MgTaOsGa in F-43m by r2SCAN -> shear modulus 71 GPa, Young's modulus 189 GPa
tetragonal Mo2 Tc1 in I4/mmm by r2SCAN -> spread of the superconducting gap over the Fermi surface in r2SCAN 48 %, coherence length without defects in r2SCAN 24 nm, London penetration depth without defects in r2SCAN 33 nm, product of λ and the phonons' mean square energy in r2SCAN 420 meV², logarithmic mean energy of the phonons that couple in r2SCAN 17.3 meV
MnInAsO6 in P312, temperature: 300 by r2SCAN+U -> share of the heat-carrying phonons' scattering that is by four-phonon collisions at 300 K by the Boltzmann equation in r2SCAN+U 3.5 %, free path beyond which half of the heat is carried at 300 K by the Boltzmann equation in r2SCAN+U 75.9 nm
tetragonal Be1 N2 Si1 in P-4m2, (001) face by r2SCAN+rVV10 -> surface energy 3.14 J/m2
trigonal Hf2 Os6 Sc3 W1 in P-3m1 by r2SCAN -> resistivity at 300 K of a square wire 8 nm wide in r2SCAN 28.9 μΩ cm
orthorhombic Cu3 Ge2 in Pnma by r2SCAN -> density 7.96 g/cm³, energy above competing phases 100 meV/atom, cohesive energy 3.79 eV/atom, states at Fermi level 0.33 per eV per atom
L10-ordered MnIr, (101) face by r2SCAN -> work function 4.90 eV
TiOsIr2 in P4/mmm by r2SCAN -> shear modulus 173 GPa, Young's modulus 440 GPa
tetragonal Bi1 Sc1 Se1 in P4/nmm by r2SCAN+rVV10 -> formation energy -1.19 eV/atom
full-Heusler Fe2TiSi by r2SCAN -> bulk modulus 251 GPa
HfZnAl2 in P4/mmm, (100) surface by r2SCAN -> surface energy 1.82 J/m2
monoclinic Ag1 Co1 Ni1 O4 in P2/m by r2SCAN -> formation energy -0.96 eV/atom
rhombohedral Bi1 Se2 Tl1 in R-3m by r2SCAN+rVV10 -> volume 29.5 Å³/atom
Mo2RuAl4B2 in Cmmm by r2SCAN -> formation energy -0.57 eV/atom
NaSc2O3 in P-3m1 by r2SCAN -> net magnetic moment 0.00 μB/atom
orthorhombic Ni3 O8 V2 in Cmce by r2SCAN+U -> volume 10.7 Å³/atom; vs experiment: volume 10.70 Å³/atom (diffraction)